Li2AgAl (F-43m): calculated and measured properties

### Lattice constant a
| source | value | notes |
|---|---|---|
| experiment | 6.35 Å | diffraction |
| DFT-PBEsol | 6.227 Å | calculated |
| DFT-PBE | 6.306 Å | calculated |
| DFT (r2SCAN) | 6.252 Å | calculated |

### Volume
| source | value | notes |
|---|---|---|
| experiment | 16.00 Å³/atom | diffraction |
| r2SCAN+rVV10 | 15.27 Å³/atom | calculated |
| DFT-PBEsol | 15.09 Å³/atom | calculated |
| hybrid DFT (HSE06) | 15.6 Å³/atom | calculated |
| DFT (r2SCAN) | 15.43 Å³/atom | calculated |
| rSCAN | 15.48 Å³/atom | calculated |
| DFT (LDA) | 14.52 Å³/atom | calculated |
| rev-vdW-DF2 | 15.63 Å³/atom | calculated |
| SCAN | 14.91 Å³/atom | calculated |
| PET-OMAD-S (machine-learned potential) | 15.13 Å³/atom | calculated |
| PET-MAD-S 1.6 (machine-learned potential) | 15.45 Å³/atom | calculated |
| BLYP | 16.38 Å³/atom | calculated |
| PBEsol+D3(BJ) | 14.21 Å³/atom | calculated |
| LAK | 15.98 Å³/atom | calculated |
| DFT-PBE | 15.67 Å³/atom | calculated |